{"formula": "ScNi2Au", "sg": "P4/mmm", "xc": "r²SCAN", "modulus of the nickel nuclear quadrupole coupling e²Qq/h [MHz]": 9.45, "highest NQR transition frequency for Ni [MHz]": 5.08}
{"formula": "K2UNp2Se6", "sg": "C2/m", "xc": "r2SCAN+rVV10", "number of electrons in occupied 5f states per Np atom": 4.2, "DOS-weighted average of E − E_VBM over occupied Np 5f states [eV]": -0.43, "number of electrons in occupied 4p states per Se atom": 4.6, "DOS-weighted average of E − E_VBM over occupied Se 4p states [eV]": -2.50}
{"formula": "BaSr9Ca4", "sg": "P63/mmc", "xc": "r²SCAN", "first-neighbor distance r(Ba–Sr) [Å]": 3.76, "first-neighbor distance r(Ca–Ca) [Å]": 3.78, "first-neighbor distance r(Sr–Ca) [Å]": 4.05}
{"formula": "In4SnBi", "sg": "Pmma", "xc": "r²SCAN", "In-5s N(EF) per eV per In atom": 0.098, "In-5p N(EF) per eV per In atom": 0.30, "Sn-5s N(EF) per eV per Sn atom": 0.055, "Sn-5p N(EF) per eV per Sn atom": 0.45, "Bi-6s N(EF) per eV per Bi atom": 0.035, "Bi-6p N(EF) per eV per Bi atom": 0.42}
{"formula": "NbPd12Ga3", "sg": "P4/mmm", "xc": "r²SCAN", "first-neighbor distance r(Pd–Ga) [Å]": 2.67, "first-neighbor distance r(Nb–Pd) [Å]": 2.75, "first-neighbor distance r(Pd–Pd) [Å]": 2.75}
{"formula": "ZrMnFeP2", "sg": "I-4m2", "xc": "r²SCAN", "shear modulus of elasticity [GPa]": 123, "E-modulus [GPa]": 310, "Poisson's ratio ν": 0.26, "crystallographic density Dx [g/cm^3]": 6.81, "bulk modulus under hydrostatic loading [GPa]": 213, "universal anisotropy factor AU": 0.04}
{"formula": "AgHgSI", "sg": "Pmma", "xc": "HSE", "calculated energy band gap [eV]": 2.34}
{"formula": "W3MnB4", "sg": "Pmm2", "xc": "r²SCAN", "net magnetization [μB/atom]": 0.34}
{"formula": "Sr3Al2WO9", "sg": "P-3m1", "xc": "r²SCAN", "number of electrons in occupied 3p states per Al atom": 0.7, "DOS-weighted average of E − E_VBM over occupied Al 3p states [eV]": -4.33, "number of electrons in occupied 5d states per W atom": 3.1, "DOS-weighted average of E − E_VBM over occupied W 5d states [eV]": -5.30, "number of electrons in occupied 2p states per O atom": 5.1, "DOS-weighted average of E − E_VBM over occupied O 2p states [eV]": -2.84}
{"formula": "FrTcO4", "sg": "I41/amd", "xc": "r²SCAN", "calculated energy band gap [eV]": 3.99}
{"formula": "C24H32N2O4", "sg": "P-1", "xc": "r2SCAN+rVV10", "mean net atomic charge of C from Bader analysis [e]": 0.22, "mean net atomic charge of H from Bader analysis [e]": 0.07, "mean net atomic charge of O from Bader analysis [e]": -1.18, "mean net atomic charge of N from Bader analysis [e]": -1.29}
{"formula": "Mg2MnTaO6", "sg": "P1", "xc": "r2SCAN+U", "stiffness coefficient c11 [GPa]": 325, "stiffness coefficient c12 [GPa]": 131, "stiffness coefficient c13 [GPa]": 115, "stiffness coefficient c22 [GPa]": 277, "stiffness coefficient c23 [GPa]": 101, "stiffness coefficient c33 [GPa]": 289}
{"formula": "SrCaCoN2", "sg": "C2/m", "xc": "r2SCAN shifted to the HSE06 gap", "nb(589 nm)": 2.53, "refractive index n for 589 nm light polarised at 15° to the c axis": 2.72, "principal refractive index at 589 nm (52° from a)": 3.27}
{"formula": "CsLiBa2I6", "sg": "R3", "xc": "r2SCAN+rVV10", "Bader volume averaged over Cs sites [Å3]": 40.8, "Bader volume averaged over Li sites [Å3]": 4.7, "Bader volume averaged over Ba sites [Å3]": 30.1, "Bader volume averaged over I sites [Å3]": 60.0}
{"formula": "Sr2PtAgIn4", "sg": "Amm2", "xc": "r²SCAN", "stiffness coefficient c11 [GPa]": 78.6, "stiffness coefficient c12 [GPa]": 51.7, "stiffness coefficient c13 [GPa]": 24.2, "stiffness coefficient c22 [GPa]": 102, "stiffness coefficient c23 [GPa]": 40.7, "stiffness coefficient c33 [GPa]": 65.6}
{"formula": "Sr6Rh2Pt", "sg": "P-31m", "xc": "r²SCAN", "L* (CIELAB colour)": 73, "CIE a*": 2, "CIE 1976 b* coordinate": 5, "C*ab": 6}
{"formula": "D03 TaW3", "xc": "r²SCAN", "Bader volume averaged over Ta sites [Å3]": 14.0, "Bader volume averaged over W sites [Å3]": 17.1}
{"formula": "Rh3In2Se2", "sg": "R-3m", "xc": "r²SCAN", "resistivity–mean free path product along the worst axis [×10⁻¹⁶ Ω m²]": 23.3}
{"formula": "CaSb3", "sg": "P-1", "xc": "r2SCAN+rVV10", "volume-specific absorption cross-section σ_abs/V of a small sphere in H₂O (400–700 nm) [μm²/μm³]": 9.5, "volume-specific absorption cross-section σ_abs/V of a small sphere in H₂O (700–1350 nm) [μm²/μm³]": 2.0}
{"formula": "Sc2Ge5", "sg": "Pmmn", "xc": "r²SCAN", "L* (CIELAB colour)": 82, "CIE a*": 3, "CIE 1976 b* coordinate": 4, "C*ab": 5}
{"formula": "Y5Pd4Ge6", "sg": "Immm", "xc": "r²SCAN", "Im ε_inter at ħω = 0.5 eV": 34, "Im ε_inter at ħω = 0.75 eV": 26, "Im ε_inter at ħω = 1 eV": 22, "Im ε_inter at ħω = 1.25 eV": 18, "Im ε_inter at ħω = 1.5 eV": 16, "Im ε_inter at ħω = 2 eV": 18}
{"formula": "La2Ni3PdP4", "sg": "P-4m2", "xc": "r²SCAN", "average interband ε₂ between 800 and 2500 nm": 30}
{"formula": "silver antimony sulfide (AgSbS2)", "sg": "Fdd2", "xc": "r²SCAN", "calculated direct gap Eg,dir with spin-orbit coupling included [eV]": 0.85, "experiment": "AgSbS2 (miargyrite, monoclinic, Cc): band gap = 1.72 eV (powder, diffuse reflectance spectroscopy)"}
{"formula": "CsPaTeO6", "sg": "Imma", "xc": "r²SCAN", "Vzz at the Te nucleus [×10²¹ V/m²]": 12.0, "Te-site field-gradient asymmetry parameter": 0.13}